Crystal; Space group; System; Functional; Remark; ω_max(Γ) [cm-1]; experimental value
scandium yttrium oxide ScYO3; R-3; -; DFT-PBEsol; without LO-TO splitting; 610; -
hafnium diantimonide; P4/nmm; +6.75% [110]/[001] shear strain; DFT-HSE06; without LO-TO splitting; 204; -
Ca4SeS5; Cm; constrained to the Ba4SeS5 lattice; DFT-PBEsol; without LO-TO splitting; 360; -
gold copper indium telluride AuCuIn2Te4; I-42m; -; DFT-PBEsol; without LO-TO splitting; 175; -
Rh-Pt-Cu compound Rh2PtCu3; Amm2; +6.75% [100]/[010] shear strain; DFT-r2SCAN; without LO-TO splitting; 249; -
Nb-Ti-Al compound NbTiAl; Imma; -; PET-OMat-S (machine-learned potential); without LO-TO splitting; 482; -
tantalum niobium germanide Ta2NbGe2; P4/mbm; -; PET-OMAD-S (machine-learned potential); without LO-TO splitting; 287; -
Hf2S3Se; Pm; (100)-plane biaxial strain: -0.75%; PET-MAD-S 1.6+D3(BJ) (machine-learned potential); without LO-TO splitting; 323; -
hafnium palladium silicide HfPd2Si; P6_3/mmc; -; DFT-PBEsol; without LO-TO splitting; 309; -
Al2Ga2N3P; P3m1; (0001)-plane biaxial strain: +1.6%; DFT-r2SCAN; without LO-TO splitting; 740; -
strontium barium lead sulfide Sr2BaPbS4; P2/m; -; PET-OMAD-S (machine-learned potential); without LO-TO splitting; 242; -
InGaPAs; R3m; -4.5% biaxial strain in the (0001) plane, other dimensions held; CHGNet 0.3.0 (machine-learned potential); without LO-TO splitting; 323; -
strontium orthogermanate; I4/mmm; -; PBEsol+D3(BJ)-ATM; without LO-TO splitting; 633; -
Al2Ga2PAs3; P3m1; -; DFT-PBEsol; without LO-TO splitting; 423; -
Co-Ni compound Co5Ni; P4/mmm; constrained to the Rh5Ni lattice; SevenNet-0 (machine-learned potential); without LO-TO splitting; 147; -
V2TaSiC4; P3m1; (10-10)-plane biaxial strain: -1%; DFT-PBEsol; without LO-TO splitting; 752; -
titanium gallium germanide Ti2GaGe3; Amm2; (001)-plane biaxial strain: +2.4%; PET-OMAD-S (machine-learned potential); without LO-TO splitting; 260; -
HgNa2SiS4; I-42m; uniaxial [110] strain of -4.5%; HISS; without LO-TO splitting; 572; -
Y6Co4NiPd; I4/mmm; +2.4% uniaxial strain along [100]; DFT-PBEsol; without LO-TO splitting; 201; -
Zn2Cd2TeS3; Cm; -; DFT-PBEsol; without LO-TO splitting; 303; -
rutile-type zirconium oxide; -; at p = 2 GPa; PET-OMat-S (machine-learned potential); without LO-TO splitting; 757; ZrO2 (monoclinic, P21/c) at ambient pressure: highest zone-centre phonon = 753 cm⁻¹ (powder, Raman spectroscopy)
C15 Co2Ti; Fd-3m; -; PET-MAD-S 1.6 (machine-learned potential); without LO-TO splitting; 400; -
Al2AsSb; P3m1; -; DFT (LDA); without LO-TO splitting; 360; -
B2Ga2Al3P7; R3m; -; DFT-PBEsol; without LO-TO splitting; 707; -
lithium metaborate; C2/c; -; MACE-MPA-0+D3(BJ) (machine-learned potential); without LO-TO splitting; 1115; -
GeSi4C; Cm; -; DFT (LDA); without LO-TO splitting; 736; -
TaCo; Pm-3m; -; HSEsol; "not the ground state; without LO-TO splitting"; 213; -
potassium metagallate; P6_3/mmc; -; DFT-PBEsol; without LO-TO splitting; 580; -
AtCl3; Cmc2_1; -; HSE06+D3; "doubtful: it relaxed to a cell whose proportions differ from the given one's by over 8%; without LO-TO splitting"; 334; -
Sr-Ir-Cu-Zn compound SrIrCuZn; R3m; -; DFT-HSE06; without LO-TO splitting; 230; -
Nb-Al compound Nb3Al5; Pmmm; -; MACE-MPA-0 (machine-learned potential); without LO-TO splitting; 362; -
PdP2O6; Pmna; +3% strain along the [100] axis, no transverse cell relaxation; DFT-PBEsol; without LO-TO splitting; 1159; -